Computed values

Compound, Symmetry, System, Method, Result, observed
NiWO4, P2/c, -2% biaxial strain in the (010) plane, SevenNet-0 (machine-learned potential), cell volume per atom 11 Å3/atom, unstrained NiWO4 (P2/c): volume 10.65 Å³/atom (diffraction)
Hg₅FeZr₆, No. 71, -, PET-OMat-S (machine-learned potential), min. optical phonon freq. at Γ (imag. as negative) -47.28 1/cm, -
Ru₂Sr₂CP₂, No. 12, -, PET-OMat-S (machine-learned potential), Hill shear modulus 41.36 GPa; Hill-averaged Young's modulus 105.5 GPa; Poisson's ratio (Hill) 0.276; aggregate compressional wave velocity VP 4.890 km/s; isotropic aggregate VS 2.721 km/s; ΘD (elastic) 337.1 K, -
ordered FeS₀.₂₅Te₀.₇₅, No. 99, +3% biaxial strain parallel to (001), DFT-LDA, DOS near EF (about ±0.2 eV) 0.865 states/eV per atom; spin polarisation near the Fermi level 11.48 %; largest on-site spin moment 2.074 μ_B, -